GGA-PBEsol run on MgCd2Zn2O5 [Imm2] finished: polycrystalline shear wave velocity = 2.191 km s⁻¹, Θ_D (elastic) = 311.0 K
TM run on wurtzite BP, +1.5% equibiaxial strain in (10-10), other strain components zero finished: theoretical E_g^dir = 2.689 eV; vs measured: BP (F-43m): smallest direct gap = 4.25 eV (film, photo- and electroreflectance)
r²SCAN run on PdNiSi4 [R-3m] finished: volume per atom = 14.5 Å3/atom
HSE12s run on LaAuZn2 [R3m] finished: theoretical electronic band gap = 0.00 eV
r²SCAN run on CaBiO3 [R3] finished: min. optical phonon freq. at Γ (imag. as negative) = 96.11 1/cm, ⟨ε_∞⟩ = 4.715, static refractive index n(0) averaged over directions = 2.171, birefringence (n_e − n_o) = 0.013
HSE run on Ir2CoNi [C2/m] finished: DOS within ~0.2 eV of E_F = 0.405 states/eV per atom, spin polarisation near the Fermi level = -23.67 %, maximum spin magnetic moment on a single atom = 2.395 μ_B
DFT-LDA run on rhombohedral Bi2Te3 [R-3m], -3.6% uniaxial strain along [1-100] finished: min. optical phonon freq. at Γ (imag. as negative) = 42.59 1/cm
r²SCAN run on TaMo4 [I4/mmm] finished: volume per atom = 16.1 Å3/atom
r2SCAN+rVV10 run on Hf2SnS2Se4 [P3m1], +3% biaxial strain in the (0001) plane, other dimensions held finished: theoretical E_g^dir = 1.634 eV
PBEsol+DMFT run on W4V2CN5 [P3m1] finished: theoretical electronic band gap = 0.00 eV
PBEsol+D3 run on La2AuSi [Pmmm] finished: DOS within ~0.2 eV of E_F = 0.700 states/eV per atom, mean magnitude of the group velocity on the Fermi surface = 3.684 10⁵ m/s
GGA-PBEsol run on BaAgIBr2 [C2/m] finished: m_e* = 0.30 m_e
PET-MAD-S 1.6+D3(BJ) (machine-learned potential) run on HfTiSn2C4 [P3m1] finished: modulus of rigidity (Hill average) = 61.35 GPa, aggregate Young's modulus Y (VRH) = 162.3 GPa, elastic stiffness constant C11 = 259.8 GPa, elastic stiffness constant C12 = 119.3 GPa, elastic stiffness constant C13 = 91.08 GPa, elastic stiffness constant C33 = 251.1 GPa
DFT-LDA run on NiAu3In2 [P-3m1] finished: min. optical phonon freq. at Γ (imag. as negative) = 22.76 1/cm
GGA-PBEsol run on D03 Cu3Al, +2% equibiaxial strain in (111) (remark: without LO-TO splitting) finished: highest Γ-point phonon frequency = 303 1/cm
r2SCAN+D4 run on CaO2 [C2/c], under uniaxial strain of +1% in the [010] direction (remark: without LO-TO splitting) finished: highest Γ-point phonon frequency = 895 1/cm
r2SCAN+D3(BJ) run on 1T-TiSe2 finished: lattice parameter a = 3.535 Å, c lattice constant = 6.041 Å, mass per unit volume = 5.229 g/cm3, ⟨d_NN⟩ = 2.545 Å, shortest Ti–neighbor distance in the first coordination shell = 2.545 Å, distance from titanium to the furthest atom in its first coordination sphere = 2.545 Å; vs measured: a = 3.54 Å (CdI2 type), density = 5.26 g/cm³ (hexagonal)
PBEsol+DMFT run on LaRhCo2 [R-3m] finished: largest paramagnetic-state d-shell local moment at long times = 0.836 μ_B, largest instantaneous d-shell magnetic moment = 1.625 μ_B, effective mass enhancement = 2.288
r²SCAN run on Ti4PAsBiSb [P2/m], -1.5% equibiaxial strain in (001) finished: DOS within ~0.2 eV of E_F = 0.639 states/eV per atom, strain-induced change in total energy = 4.371 meV per atom, mean biaxial stress (tension positive) = -2.454 GPa
rSCAN run on VHfCN [I41md] finished: DOS within ~0.2 eV of E_F = 0.523 states/eV per atom
HSE12 run on Hf2Au2InGa [P-4m2] finished: volume per atom = 21.1 Å3/atom
GGA-PBEsol run on GeSiS4 [I-4] finished: min. optical phonon freq. at Γ (imag. as negative) = 101.8 1/cm, ⟨ε_∞⟩ = 5.906, direction-averaged lattice contribution to the thermal conductivity at room temperature = 6.523 W/m·K, phonon thermal conductivity perpendicular to the c-axis at room temperature = 5.712 W/m·K, lattice thermal conductivity parallel to c (300 K) = 8.144 W/m·K, average κ_L at room temperature (isotopically pure) = 6.644 W/m·K
GGA-PBEsol run on In2Ga3P3Sb2 [R3m] (remark: without LO-TO splitting) finished: highest Γ-point phonon frequency = 352 1/cm
HSE run on VRu3 [P63/mmc] (remark: without LO-TO splitting) finished: highest Γ-point phonon frequency = 259 1/cm
SevenNet-l3i5+D3(BJ) (machine-learned potential) run on Hf2PtSe3STe2 [Cm], +2% biaxial strain in the (001) plane finished: min. optical phonon freq. at Γ (imag. as negative) = 37.86 1/cm
PET-OMat-S+D3(BJ) (machine-learned potential) run on MgCd2HgSe4 [Amm2] finished: E_form = -0.61 eV/atom
r²SCAN run on Co2Ge2Si [P-3m1] finished: electrical resistivity at 300 K = 46.1 μΩ-cm
r²SCAN run on CuAgP [F-43m] finished: mass per unit volume = 6.972 g/cm3, ⟨d_NN⟩ = 2.502 Å, average bond length from Cu to its 4 closest atoms = 2.502 Å, average bond length from Ag to its 4 closest atoms = 2.502 Å
MACE-MPA-0 (machine-learned potential) run on BeCuAgGeTe4 [I-4] finished: B_0 = 44 GPa
HISS run on GaAl6N3P4 [R3m] finished: theoretical E_g^dir = 0.653 eV
r2SCAN+rVV10 run on YScInN3 [P2/m] finished: theoretical E_g^dir = 1.665 eV
DD-r2SCANH run on MgZnSi2Sb3P [P1], under uniaxial strain of -1.6% in the [001] direction finished: theoretical E_g^dir = 1.260 eV